Task: estimate the Boltzmann equation in r²SCAN, with Zn's mass set to 14 result for tetragonal ZnCN2 (I-42d) (temperature: 300, grain: 20, mass of: Zn, mass: 14.0).
Answer: off-diagonal share of the phonon thermal conductivity at 300 K from r2SCAN Boltzmann transport with one atomic species assigned a different mass 5.94 %, relative weight of four-phonon processes in the scattering of heat-conducting phonons at 300 K after changing the mass of one atomic species (r2SCAN Boltzmann transport) 37.7 %, mean free path above which phonons carry half of the heat at 300 K (Boltzmann transport equation, r²SCAN, altered mass for one element) 40.5 nm, r2SCAN phonon thermal conductivity in the a direction at 300 K from Boltzmann transport theory with one element's mass artificially altered 7.32 W/(m·K), κ_l,b (300 K, BTE, r2SCAN, mass substitution on one element) 7.32 W/(m·K) and r²SCAN Boltzmann transport lattice thermal conductivity κ_lat along c at 300 K with an artificial mass for one element 9.29 W/(m·K)

Q: What does r²SCAN+rVV10 give for orthorhombic CsTlTe5 (Cmcm)?
A: The enthalpy of formation is -0.41 eV/atom.

Task: estimate the isotropic Eliashberg theory in r²SCAN result for orthorhombic ScZr2N3 (Immm).
Answer: superconducting critical temperature T_c (isotropic Migdal–Eliashberg, r2SCAN) 3.5 K

Task: estimate the r²SCAN+rVV10 result for β-CdIn2Se4 (I-4).
Answer: lattice contribution to the thermal conductivity along a at 300 K (Boltzmann transport, r2SCAN functional) 3.32 W/(m·K), component of the lattice thermal conductivity tensor along b at 300 K (DFT-r2SCAN, BTE) 3.32 W/(m·K), c-axis κ_lat at 300 K from first-principles Boltzmann transport (r²SCAN) 4.27 W/(m·K), Λ_50 at 300 K (phonon BTE, r2SCAN) 58.4 nm, average lattice thermal conductivity κ_L at 300 K without isotope scattering (Boltzmann transport equation, r2SCAN) 3.69 W/(m·K) and four-phonon contribution to the total scattering rate of heat-carrying phonons at 300 K (BTE, r2SCAN) 13.9 %

Q: What does DFT-r2SCAN give for hexagonal Sc3Co2In4 (P-6) (remark: the magnetic order is undecided)?
A: The largest atom-resolved magnetic moment is 1.10 μ_B, the magnetic polarization J is 0.04 T, the magnitude of the spin polarisation P at the Fermi energy is 35 % and the energy of the lowest non-ferromagnetic order relative to the ferromagnetic state is -15 meV per magnetic atom.

Task: estimate the Boltzmann equation in PBEsol result for orthorhombic In4Se3 (Pnnm) (temperature: 300).
Answer: isotropic average of κ_ph at T = 300 K from the Peierls-Boltzmann equation at the PBEsol level 0.64 W/(m·K), PBEsol Boltzmann-transport lattice thermal conductivity κ_l along the lowest-κ direction at 300 K 0.46 W/(m·K), ratio of highest to lowest directional lattice thermal conductivity at 300 K from the Boltzmann transport equation with PBEsol 2.06, phonon ⟨Γ/ω⟩ at 300 K (PBEsol, BTE) 4.40 % and interband tunnelling share of κ_lat at 300 K (Boltzmann equation, PBEsol functional) 20.00 %
As measured, it has a thermal conductivity of 1 W/(m K) (polycrystal, 298 K, spark plasma sintered, micron-sized grains).

Q: What does r²SCAN+rVV10 give for rhombohedral Sr3DyRhO6 (R-3c)?
A: The ρ is 6.72 g cm⁻³ and the energy above the convex hull of competing phases is -62 meV/atom.

Q: What does DFT-HSE06 give for enargite-type Cu3PSe4?
A: The calculated min. direct gap is 1.07 eV.
Experimentally, it has a band gap of 1.35 eV (optical band gap).

Task: estimate the Boltzmann equation in r²SCAN result for rhombohedral Al4C3 (temperature: 300, grain: 1).
Answer: direction-averaged lattice contribution to the thermal conductivity at 300 K from Boltzmann transport theory at the r2SCAN level 28.43 W/(m·K), smallest principal value of the lattice thermal conductivity tensor at 300 K from the Boltzmann transport equation with r²SCAN 28.26 W/(m·K), κ_L anisotropy (max/min) at 300 K from the r²SCAN phonon BTE 1.01, average phonon linewidth-to-frequency ratio at 300 K from the Boltzmann transport equation with r2SCAN 1.21 %, r2SCAN BTE coherent share of κ_lat at 300 K 1.19 % and isotropically averaged lattice contribution to the thermal conductivity at 300 K for a crystallite size of 1 nm (Boltzmann equation, r2SCAN functional) 1.91 W/(m·K)

Task: estimate the DFT-r2SCAN result for orthorhombic CaNdYBeO5 (Pna21).
Answer: B_0 159 GPa

Q: What does r²SCAN+U+V (U and V by linear response) give for monoclinic CuMnO2 (element: Mn)?
A: The largest atomic magnetic moment from r²SCAN+U+V is 3.51 μ_B.

Task: estimate the DFT-HSE06 result for orthorhombic SmV2O6(IO3) (Pbcm) (remark: 4f levels left out).
Answer: calculated min. direct gap 3.89 eV

Q: What does r²SCAN+U give for Ca2Cu3O5 (Cmmm)?
A: The rigidity modulus is 51 GPa and the elastic modulus is 135 GPa.

Q: What does r²SCAN+rVV10 give for monoclinic AuAsS (P21)?
A: The ρ is 7.49 g cm⁻³, the energy above the convex hull of competing phases is 161 meV/atom and the energy of cohesion is 3.26 eV/atom.

Task: estimate the r²SCAN+rVV10 result for the rhombohedral HfGeO3(0001) surface (R-3).
Answer: VBM depth below vacuum 5.83 eV

Task: estimate the DFT-r2SCAN result for the cubic Zn3BeTe4(331) surface (P-43m).
Answer: γ_surf 0.45 J/m2

Task: estimate the HSE06 with independent particles, at long wavelengths result for CuPt-ordered Ga0.5Al0.5As.
Answer: long-wavelength birefringence in the independent-particle approximation with HSE06 bands 0.008 and HSE06 independent-particle refractive index in the long-wavelength limit 2.97

Q: What does DFT-r2SCAN give for tetragonal SrTiN2 (P4/nmm)?
A: The ρ is 4.68 g cm⁻³, the energy above the convex hull of competing phases is -134 meV/atom and the energy of cohesion is 5.62 eV/atom.

Task: estimate the r²SCAN+U result for the monoclinic VSiO3(22-1) surface (C2/c).
Answer: VBM depth below vacuum 4.37 eV

Q: What does HSE06+D3 give for trigonal ordered CdSe0.5S0.5 (P3m1)?
A: The calculated VBM–CBM gap is 1.78 eV.

Q: What does r²SCAN+rVV10 give for the monoclinic Dy4MgS7(31-1) surface (C2/m) (remark: 4f levels left out)?
A: The VBM depth below vacuum is 5.21 eV.

Q: What does r²SCAN+rVV10 give for monoclinic InZr2S4 (P2/m)?
A: The calculated VBM–CBM gap is 0.00 eV.

Q: What does DFT-r2SCAN give for NaB6 (Pm-3m)?
A: The mean atomic volume is 10.2 Å³/atom.

Q: What does DFT-r2SCAN give for orthorhombic ThFe2Al10 (Cmcm)?
A: The net spin moment is 0.00 Bohr magnetons per atom.

Task: estimate the linear response in PBEsol result for TmRu2 (P63/mmc).
Answer: electron-phonon interaction constant λ 0.81

Task: estimate the a model fitted to full electron-phonon transport (PBEsol, on bands fitted to HSE06's) result for chalcopyrite AgGaS2.
Answer: maximum n-type power factor (direction-averaged, from a model fitted to full matrix elements) 5.4 μW/(cm K²)

Q: What does DFT-r2SCAN give for monoclinic Pb2HfZrO6 (Cm)?
A: The ρ is 8.94 g cm⁻³, the energy above the convex hull of competing phases is 31 meV/atom and the energy of cohesion is 6.20 eV/atom.

Q: What does r²SCAN+rVV10 give for rhombohedral Mg3In2S6 (R3)?
A: The ρ is 3.07 g cm⁻³, the energy above the convex hull of competing phases is 78 meV/atom and the energy of cohesion is 3.87 eV/atom.

Q: What does DFT-r2SCAN give for Fe5Sn (P-3m1)?
A: The mean atomic volume is 13.1 Å³/atom.

Task: estimate the an optimally tuned hybrid (PBE-based) result for monoclinic SnC2O4 (C2/c).
Answer: tuned fraction of short-range exact exchange 45.6 % and spread of the Wannier function used for tuning 1.81 Å²

Q: What does phonons at Γ and the response to a field (r²SCAN+rVV10) give for cubic La3Au3Sb4 (I-43d)?
A: The static dielectric constant ε_s (AMSET input) is 27.9 and the effective energy of the polar optical phonons is 14 meV.

Q: What does DFT-r2SCAN give for Al2GeS (I-42d) (temperature: 600, carriers: holes, doping: 19)?
A: The hole mobility μ_h at 600 K along the second-highest-mobility axis (AMSET) is 15 cm²/Vs, the relative contribution of polar optical phonons to hole scattering in the pure crystal at 600 K is 90 %, the Fröhlich scattering rate for holes in the pristine material at 600 K is 81.4 per ps, the AMSET carrier mobility at a p-type doping level of 10¹⁹ cm⁻³ and T = 600 K is 12 cm²/Vs, the electrical conductivity σ computed with AMSET for 10¹⁹ cm⁻³ hole doping at 600 K is 19 S/cm and the doping-optimised p-type AMSET power factor along the most favourable axis at 600 K is 42.9 μW/(cm K²).